Calculated properties

Sc$_4$PSe$_3$ (Pm-3m), (111) in-plane biaxial strain of -1% | PET-OMAD-S (machine-learned potential) | ΔE vs. the undeformed cell: 1.408 meV per atom | mean in-plane normal stress in the tension-positive convention: -1.204 GPa
Ir$_4$S$_3$OCl$_4$ (P3m1) | DFT-LDA (remark: doubtful: the cell and its end members may not have kept one structure) | mixing enthalpy with respect to P3m1 IrSCl and P3m1 IrOCl: 10.65 meV per atom
Al$_2$NP (Pmn2$_1$), (001) in-plane biaxial strain of +1.5% | GW (G₀W₀@r²SCAN) | calculated direct gap E$_g$,dir: 1.477 eV
tungsten dioxide (Fm-3m) | MS2 | electronic density of states near the Fermi level (within about 0.2 eV): 1.494 states/eV per atom | Fermi-surface average of v$_F$: 1.995 10⁵ m/s
titanium niobium germanide (TiNbGe) (P-62m) | PET-OMAD-S (machine-learned potential) | enthalpy of formation: -0.63 eV per atom
cubic antiperovskite Ca$_3$GeO (Pm-3m), +1.5% strain along [001], no Poisson relaxation | WC | calculated VBM–CBM gap: 0.00 eV [expt.: Ca3GeO (Imma): optical gap 0.8 eV (from a Tauc plot for a direct gap, at room temperature, by diffuse reflectance, on a pressed powder)]
Ca$_2$Zn$_3$SSe$_4$ (R3m) | SevenNet-0 (machine-learned potential) | min. optical phonon freq. at Γ (imag. as negative): 25.78 cm^-1
normal spinel magnesium aluminate | r2SCAN meta-GGA | enthalpy of formation: -3.26 eV per atom [expt.: formation enthalpy -2299.9 kJ/mol (spinel)]
W$_3$Mo$_5$ intermetallic (Im-3m) | HSE06 hybrid DFT | calculated VBM–CBM gap: 0.00 eV
MgTiRhIn intermetallic (F-43m) | PBEsol+DMFT | highest long-lived on-site d-electron moment in the paramagnetic (PM) phase: 0.074 Bohr magnetons | maximum instantaneous local moment of a d shell: 1.679 Bohr magnetons
CaCoOS (Cmc21) | PBEsol+U | largest on-site spin moment: 2.454 Bohr magnetons [expt.: CaCoOS (P63mc): ordered moment 2.72 μB (for Co, 8 K, neutron powder diffraction)]
La3LuS4TeSe (P1) | r2SCAN meta-GGA | enthalpy of formation: -2.28 eV per atom